crystal  symmetry  system  expt.  method  result
fct iron platinum  -  pressurized to 8 GPa  FePt (ordered FePt, P4/mmm) at ambient pressure: a = 2.719, c = 3.722 Å (small tetragonal cell); FePt (tetraferroplatinum, tetragonal, P4/mmm) at ambient pressure: density 15.16 g/cm³  PBEsol  unit-cell parameter a 2.656 angstrom; c 3.679 angstrom; crystal density 16.05 g/cc; ⟨dNN⟩ 2.629 angstrom; shortest center-to-vertex distance in the Fe coordination polyhedron 2.629 angstrom; distance from Fe to its farthest first-shell neighbor 2.656 angstrom
AgGaP2Se6  P-31c  -1% biaxial strain in the (0001) plane  unstrained AgGaP2Se6 (β, trigonal): density 5.05 g/cm³ (calculated from lattice parameters, X-ray density); unstrained AgGaP2Se6 (P-31c): a = 6.375, c = 13.32 Å (diffraction)  HSE06+D3  unit-cell parameter a 6.307 angstrom; c 13.71 angstrom; crystal density 5.016 g/cc; ⟨dNN⟩ 2.293 angstrom; shortest center-to-vertex distance in the Se coordination polyhedron 2.185 angstrom; distance from Se to its farthest first-shell neighbor 2.185 angstrom